DFT results

1. tetragonal PbO in P4/nmm, No. 129: HSE06@PBE calculated min. direct gap 3.256 eV [measured: smallest direct gap = 2.84 eV (300 K, optical absorption)]
2. trigonal Au₅CuSn₆ in P-3m1, No. 164: RPBE (remark: doubtful) D(E) averaged from about 0.4 eV below to about 0.4 eV above EF 0.318 states/eV per atom